Crystal & Space group & Functional & Lattice constant a [Å] & experimental value \\
\hline
Ga1 Ni2 V1 & Fm-3m & rev-vdW-DF2 & 5.768 & a = 5.806 Å (diffraction) \\